DFT results

Compound & Space group & System & experimental value & Functional & Remark & Computed VBM–CBM gap [eV] \\
\hline
FeIrO3 & R3c, #161 & - & - & r2SCAN & - & 0.84 \\
RbK2Mo3As3 & P21/m, #11 & - & - & HSE06 & - & 0.27 \\
WIr & P4/mmm, #123 & - & - & r2SCAN & - & 0.00 \\
NaCuSe & P63/mmc & - & - & HSE06 & - & 1.11 \\
Cr3B & Pm-3n & - & - & r2SCAN & - & 0.00 \\
LiZn(CO3)(OH) & Pmn21, #31 & - & - & HSE06 & - & 5.82 \\
Mn2CuH4 & Fd-3m & - & - & r2SCAN & - & 0.00 \\
AgPb4O4Cl & P4/n, #85 & - & - & HSE06 & - & 3.02 \\
MoSbSe2 & P3m1, #156 & - & - & r2SCAN+rVV10 & - & 1.33 \\
Hg2As3I & C2/c & - & - & HSE06 & - & 1.36 \\
La2Ti2Ge2O11 & C2/m, #12 & - & - & HSE06 & - & 4.03 \\
B1 CsF & - & - & band gap 9.9 eV & DD-r2SCANH with spin-orbit coupling & - & 10.15 \\
NbBr2Cl3 & P63/mmc, #194 & - & - & HSE06 & - & 3.05 \\
Ba3Tm4O9 & R3 & - & - & HSE06 & 4f levels left out & 5.17 \\
LaIBr2 & Cmcm, #63 & - & - & HSE06 & - & 3.14 \\
Cu3AsS4 & Pmn21, #31 & - & band gap 1.24 eV & HSE06 & - & 0.94 \\
EuCuTeF & P4/nmm & - & - & HSE06 & - & 2.24 \\
NaBiW2O8 & P2/c, #13 & - & NaBiW2O8 (alloy, I41/a): band gap 3.6 eV (10 K, optical transmission) & HSE06 & - & 3.95 \\
SrRuH3 & Pm-3m, #221 & - & - & HSE06 & - & 0.00 \\
Cs2C12(C2O4) & P-1, #2 & - & - & HSE06 & - & 0.17 \\
GaS & R3m, #160 & - & GaS (3-layer polytype, R3m): band gap 2.53 eV (nanostructure, optical) & HSE06 & - & 2.59 \\
AgBiSnSe3 & P3m1, #156 & start: HSE06 & - & GW (G0W0 from HSE06) & - & 0.50 \\
Lu2NpSc2Pt5 & Cmcm, #63 & - & - & PBEsol & - & 0.00 \\
Ga2CrS4 & C2/m & - & - & HSE06 & - & 0.88 \\
perovskite KCuF3 & I4/mcm & - & - & HSE06+D3 & - & 4.47 \\
BeGeN2 & Pmc21 & - & band gap 4.9 eV (powder, diffuse reflectance) & an optimally tuned hybrid with spin-orbit coupling & - & 5.40 \\
LiBe2(BO3)Cl2 & R3 & - & - & HSE06 & - & 6.36 \\
MoSb2O6 & P-1, #2 & - & - & DD-r2SCANH with spin-orbit coupling & - & 2.97 \\
CrO & P42/mmc, #131 & - & - & HSE06 & - & 2.81 \\
Al2SiS & I-42d, #122 & - & - & HSE06 & - & 1.75 \\
BaTiSe3 & P63mc, #186 & - & BaTiSe3 (P31c): band gap 0.2 eV (lowest absorption edge in polarised infrared transmission) & HSE06 & - & 0.09 \\
matlockite PbClF & - & start: r²SCAN & band gap 5.2 eV (single crystal, reflection spectroscopy) & GW (G0W0 from r2SCAN) & - & 5.43 \\